Within PBE0, ordered Ga0.25Al0.75N in Pm, monoclinic is found to have a calculated band gap of 5.67 eV. In experiments on Ga0.25Al0.75N (alloy, wurtzite, P63mc), the band gap is 5.25 eV (film, 300 K, deep-UV photoluminescence). Within evGW0, Au2SnO3 (gold tin oxide) in P2_12_12_1, orthorhombic is found to have a calculated band gap of 1.47 eV.